In experiments on unstrained USb2 (Cu2Sb type, P4/nmm), a = 4.272, c = 8.741 Å. In experiments on unstrained USb2 (tetragonal, P4/nmm), the density is 10.04 g/cm³.
Task: estimate the GGA-PBEsol result for USb₂ (P4/nmm, no. 129) (uniaxially strained by +1.5% along [110]).
Answer: unit-cell parameter a 4.283 angstrom, lattice parameter c 8.475 angstrom, density ρ 10.29 g/cm^3, mean distance to the closest neighbouring atom 3.043 angstrom, smallest first-neighbour distance of uranium 3.063 angstrom and distance from U to its farthest first-shell neighbor 3.214 angstrom

Task: estimate the GGA-PBEsol result for Sr₃Zn₂Sn₂ (Immm, no. 71) (+1.5% equibiaxial strain in (001)).
Answer: volume per atom 30.6 Å^3/atom

Task: estimate the r²SCAN result for FrKNaSb (P-3m1).
Answer: volume per atom 43.6 Å^3/atom

Q: What does SevenNet-0 (machine-learned potential) give for C₁₀H₄F₂O₂S (Pnma, no. 62) (remark: doubtful: it includes the strain energy of another functional's geometry)?
A: The E_f is -0.31 eV per atom.

Task: estimate the LDA result for In₃GaAs₃P (P4/mmm, no. 123).
Answer: N(E) within ~0.2 eV of EF 0.556 states/eV per atom

Task: estimate the GGA-PBEsol result for RuPdAs (F4̄3m, no. 216).
Answer: N(E) within ~0.2 eV of EF 0.446 states/eV per atom, avg. Fermi velocity vF 6.446 10⁵ m/s, arithmetic mean of the Voigt and Reuss shear moduli 77.86 GPa, Hill-averaged Young's modulus 206.9 GPa, C11 346.1 GPa and C12 129.6 GPa

Q: What does MACE-MPA-0 (machine-learned potential) give for Si₃TeO₈ (C2, no. 5) (remark: without LO-TO splitting)?
A: The highest Γ-point phonon frequency is 1124 cm-1.

Q: What does rev-vdW-DF2 give for PtSn₄S₁₀ (P3̄m1, no. 164)?
A: The density ρ is 4.984 g/cm^3, the mean distance to the closest neighbouring atom is 2.555 angstrom, the unit-cell parameter a is 3.663 angstrom, the lattice parameter c is 28.40 angstrom and the ⟨dNN⟩ (Pt site, 6-fold coordination) is 2.421 angstrom.

Task: estimate the MACE-MPA-0 (machine-learned potential) result for MoP₂ (C2/m, no. 12).
Answer: E_f -0.47 eV per atom

Q: What does r²SCAN give for SiC₂N₄ (Pn3̄m, no. 224) (ε_biax = +3% in the (001) plane, all other strains zero) (remark: doubtful)?
A: The hole eff. mass (directional harmonic avg.) is 0.911 m_e.

When Al2S3 (P61) is measured, the band gap is 4.1 eV.
Task: estimate the LDA result for Al₂S₃ (C2/c, no. 15).
Answer: calculated smallest direct gap 0.998 eV

Task: estimate the BEEF-vdW result for HNiSe₂ (Pmn2₁, no. 31) (at the lattice parameters of HNiS₂).
Answer: N(E) within ~0.2 eV of EF 0.323 states/eV per atom

Task: estimate the LAK result for MgRh₅P (P4/mmm, no. 123) (remark: doubtful: it includes the strain energy of another functional's geometry).
Answer: E_f -0.41 eV per atom

As measured, C5H7N11O6 (P-1) at ambient pressure has a volume of 9.97 Å³/atom (150 K, diffraction).
Q: What does SCAN+rVV10 give for C₅H₇N₁₁O₆ (P1̄, no. 2) (at 1 gigapascals)?
A: The volume per atom is 8.9 Å^3/atom.

Q: What does HSE give for Sr₅N₂Se₂ (C2/m, no. 12) (ε_biax = +3% in the (001) plane, all other strains zero)?
A: The electron band mass is 0.26 m_e.

Q: What does GGA-PBEsol give for Ba2LaTaO6 (C2/m) (-0.5% uniaxial strain along [100]) (remark: doubtful)?
A: The hole eff. mass (directional harmonic avg.) is 1.397 m_e.

Q: What does AM05 give for Cd2SnS3 (Immm)?
A: The E_f is -0.51 eV per atom.

Task: estimate the HSE result for Nb₃Fe₂Ni (I4/mmm, no. 139).
Answer: calculated band gap 0.00 eV

Q: What does PBEsol+DMFT give for Ni₇Ag (Fmm2, no. 42)?
A: The calculated band gap is 0.00 eV.

Task: estimate the LDA result for Ag10AlCd (C2/m) (-2.25% biaxial strain in the (010) plane).
Answer: N(E) within ~0.4 eV of EF 0.282 states/eV per atom

Q: What does PET-OMat-S (machine-learned potential) give for Cr₆PdGa (Pm3̄, no. 200)?
A: The lowest zone-center optical phonon frequency (negative if imaginary) is 111.0 cm-1.

Q: What does optB86b-vdW give for TlSe-type In₀.₅Ga₀.₅Te (I4/mcm, no. 140)?
A: The E_f is -0.29 eV per atom.

Task: estimate the GGA-PBEsol result for W₅Al₂C₃ (R3̄m, no. 166).
Answer: volume per atom 12.6 Å^3/atom

Task: estimate the r2SCAN+rVV10 result for CSe2 (Pbcn).
Answer: hole eff. mass (directional harmonic avg.) 0.809 m_e